Computed values

Crystal & Space group & Functional & E_f [eV per atom] & experiment \\
\hline
NaGaSi2N4 & Pc & r2SCAN+rVV10 & -1.04 & - \\
LiCaPd & Pnma & DFT (PBEsol) & -0.45 & - \\
Cd2SiO4 & Fddd & DFT (r2SCAN) & -2.07 & - \\
Zr3Tl & Pm-3m & DFT (r2SCAN) & -0.15 & - \\
Li2AlF5 & C2/m & DFT (r2SCAN) & -3.53 & - \\
CdAl2Te4 & P-3m1 & rev-vdW-DF2 & -0.35 & - \\
Na2TiSi4O11 & I4 & DFT (r2SCAN) & -2.94 & - \\
CsSiPTe & C2 & r2SCAN+rVV10 & -0.55 & - \\
ScCu4Ga & Cmmm & DFT (r2SCAN) & -0.26 & - \\
Na7As3H2 & I4/mmm & DFT (PBEsol) & -0.30 & - \\
KCl3 & Pbca & r2SCAN+rVV10 & -1.27 & - \\
Li2MoO4 & I-42m & DFT (r2SCAN) & -2.26 & Li2MoO4 (R-3): formation enthalpy = -1520 kJ/mol (298.15 K, National Bureau of Standards evaluation of thermochemical measurements) \\
SrRh2Ga2 & Fddd & DFT (r2SCAN) & -0.77 & - \\
LiMnP2 & P63/mmc & DFT (r2SCAN) & -0.38 & - \\
Ni3InGa2 & P6/mmm & DFT (r2SCAN) & -0.34 & - \\
MgCl2 & Pnma & hybrid DFT (HSE06) & -2.00 & MgCl2 (R-3m): formation enthalpy = -641.83 kJ/mol (298 K) \\
CaCO3 & P2_1 & DFT (r2SCAN) & -2.42 & CaCO3 (phase not stated): formation enthalpy = -1207.1 kJ/mol (298 K, polymorph not named, listed separately from calcite) \\
MgAg2In & Fm-3m & DFT (r2SCAN) & -0.16 & - \\
Bi2HgO4 & C2/m & r2SCAN+rVV10 & -1.08 & - \\
YAgCr2O8 & I-4 & DFT (r2SCAN) & -2.10 & - \\
NaIrSeS & P3m1 & DFT (r2SCAN) & -0.79 & - \\
PdGe2Se2 & R-3 & r2SCAN+rVV10 & -0.30 & - \\
Cs2SrHgBr6 & I4/m & r2SCAN+rVV10 & -1.71 & - \\
PtZrSe4 & P2/c & r2SCAN+rVV10 & -0.92 & - \\
NaNb3B8 & P6/mmm & DFT (r2SCAN) & -0.56 & - \\
CdGa2S4 & P-3m1 & r2SCAN+rVV10 & -0.77 & - \\
Ni2AlO4 & Cmmm & DFT (r2SCAN) & -1.80 & - \\
BaCuSF & P4/nmm & r2SCAN+rVV10 & -2.31 & - \\
Li2PbO3 & C2/c & DFT (r2SCAN) & -1.58 & - \\
Mn3GeS4 & Pm-3m & DFT (r2SCAN) & -0.83 & - \\
Li19Nb3Rh2Te5 & P4mm & DFT (r2SCAN) & -0.67 & - \\
LaAsTe & Pnma & r2SCAN+rVV10 & -1.52 & - \\